PET-MAD-S 1.6+D3(BJ) (machine-learned potential) run on GaAl2N3 [P3m1], biaxially strained by -1% in the (0001) plane finished: strain-induced change in total energy = 3.023 meV per atom, mean in-plane normal stress in the tension-positive convention = -4.640 GPa
MACE-MPA-0 (machine-learned potential) run on Cu2ZnHfO4 [P-3m1] finished: bulk modulus K = 142 GPa
PET-OMat-S (machine-learned potential) run on SnGeSi4 [Imm2], biaxially strained by -1.5% in the (001) plane finished: strain-induced change in total energy = 4.194 meV per atom, mean in-plane normal stress in the tension-positive convention = -1.960 GPa
DFT-PBE run on YFe2Co [R-3m] finished: volume = 15.2 Å3/atom
PET-OMAD-S (machine-learned potential) run on Cu2InAlTe4 [I-4], -2.4% [110] uniaxial strain finished: strain-induced change in total energy = 3.001 meV per atom, uniaxial stress (tension positive) = -1.414 GPa
DFT-PBE run on lonsdaleite (C) finished: lattice constant a = 2.512 Å, unit cell dimension c = 4.180 Å, theoretical density = 3.494 g/cc, average distance from each atom to its closest neighbor = 1.542 Å, minimum first-shell distance around C = 1.542 Å, first-shell C bond distance (max.) = 1.565 Å; vs measured: a = 2.49, c = 4.144 Å (diffraction); C (graphite, P63/mmc): density = 2.22 g/cm³ (theoretical density)
vdW-DF2 run on InC [P63/mmc] (remark: doubtful: it relaxed to a cell whose proportions differ from the given one's by over 8%) finished: electronic density of states near the Fermi level (within about 0.2 eV) = 0.505 states/eV per atom, Fermi-surface average of v_F = 4.733 10⁵ m/s
DFT-PBE run on antiperovskite Mn3ZnC [Pm-3m], spins ferromagnetic finished: net magnetic moment μ = 1.40 μB/atom; vs measured: Mn3ZnC (perovskite, Pm-3m): saturation moment per atom = 0.6 μB
PET-MAD-S 1.6 (machine-learned potential) run on alpha-Cd3TeO6, biaxially strained by +1% in the (001) plane finished: strain-induced change in total energy = 1.658 meV per atom, mean in-plane normal stress in the tension-positive convention = 2.121 GPa
DFT-PBE run on NbN [Fm-3m] finished: theoretical density = 8.232 g/cc, average distance from each atom to its closest neighbor = 2.209 Å, lattice constant a = 4.418 Å, shortest interatomic distance involving Nb = 2.209 Å; vs measured: density = 8.43 g/cm³ (B1 (NaCl)), a = 4.41 Å (NaCl type (B1))
DFT-PBE run on SrV2 [P4332] (remark: not the ground state) finished: net magnetic moment μ = 0.39 μB/atom
DFT (LDA) run on Na3As-type K3As [P63/mmc] finished: bulk modulus K = 16 GPa